Simulation summary

Formula; Symmetry; Case; Method; Remark; Effective mass of electrons [mₑ]; lab value
CuPt-ordered Ga2PAs; R3m; at 2 GPa; GLLB-SC; doubtful; 0.16; -
chalcopyrite copper aluminum selenide; -; +1.5% (100) biaxial strain; GLLB-SC; -; 0.15; -
rhombohedral C₃H₁₂GaN; R3m; -; HSE06+D3(BJ); -; 2.74; -
orthorhombic Ag₂HgSiS₂Se₂; Fmm2; -; r²SCAN; -; 0.13; -
hexagonal molybdenum(IV) selenide (MoSe₂); P6̄m2; P = 4 GPa; r2SCAN+D3(BJ); -; 0.52; MoSe2 (1H monolayer, P63/mmc): electron mass = 0.8 m_e (monolayer, temperature dependence of Shubnikov-de Haas oscillation amplitude)
trigonal W₂Mo₂Se₃Te₅; P3m1; -4.5% (0001) biaxial strain; rSCAN; -; 0.43; -
orthorhombic MgScNO; Pbcm; P = 3 GPa; LAK; -; 0.69; -
In2ScBN4; R3m; -; SG4; -; 0.15; -
orthorhombic silyl chloride (SiH₃Cl); Cmc2₁; P = 1 GPa; DFT-LDA; -; 0.74; -
rhombohedral TiRhCoGe; R3m; +0.8% (0001) biaxial strain; GGA-PBEsol; doubtful; 3.80; -
orthorhombic PbCd₄S₃Se₂; Imm2; -; GGA-PBEsol; -; 0.19; -
rhombohedral BiSc₃O₆; R3̄; -; r²SCAN; -; 1.65; -
trigonal KAg₃CdC₆N₆; P312; -; GGA-PBEsol; -; 0.50; -
triclinic C₁₁H₂₄Cl₆Tl₂Te₂; P1̄; -; DFT-LDA; -; 1.71; -
monoclinic zinc tungsten oxide (ZnWO₄); P2/c; -2% (010) biaxial strain; GGA-PBEsol; -; 1.16; -
monoclinic CuNbO₃; C2/m; [001] axis strained uniaxially by +1.5%; GGA-PBEsol; doubtful; 2.06; -
tetragonal CsNaTlPO₄; I4̄; -; r2SCAN+D3(BJ); -; 1.98; -
Ge3Cl8; F-43c; -; r2SCAN+D3(BJ); -; 1.21; -
rhombohedral Pb₃SnMgTe₅; R3m; [112̄0] axis strained uniaxially by -1%; GGA-PBEsol; -; 0.18; -
tetragonal KGaSnS₄; I4̄; -; GGA-PBEsol; -; 0.44; -
Cs2TlCl5; I4mm; +1.5% uniaxial strain along [110], other dimensions held; HLE16; -; 1.39; -
orthorhombic strontium titanium trioxide (SrTiO₃); Amm2; -; GGA-PBEsol; -; 0.58; SrTiO3 (phase not stated): electron mass = 5.1 m_e (7.5e+19 carriers per cm³, 4.2 K, density-of-states, all ellipsoids, n-type hydrogen-reduced, magnetic susceptibility)
monoclinic Ba₂PbZr₃O₉; C2; under biaxial strain of +3.6% in the (100) plane, other dimensions fixed; DFT-LDA; -; 0.74; -
orthorhombic LaInHgS₃; Cmcm; [100] axis strained uniaxially by -1%; r²SCAN; -; 0.48; -
tetragonal In₂GaAl₂N₅; I4̄m2; -; GGA-PBEsol; -; 0.15; -
C10H10O2S2; C2/c; +0.75% biaxial strain in the (010) plane; r2SCAN+rVV10; -; 2.33; -
hexagonal InGaS₃; P6₁; -4.5% strain along the [0001] axis, no transverse cell relaxation; r²SCAN; -; 0.25; -
LuSc3C3; Cc; -; r²SCAN; -; 0.21; -
KAgHgS2; C2/m; +1.5% biaxial strain in the (010) plane; GGA-PBEsol; -; 0.16; -
orthorhombic SrZnF₄; Cmcm; -; GGA-PBEsol; -; 0.51; -
K2NiF4-type dicalcium germanate; -; under biaxial strain of +1.5% in the (001) plane, other dimensions fixed; revTPSS; -; 0.39; -
monoclinic BaSi₄O₉; C2; -; HISS; -; 0.78; -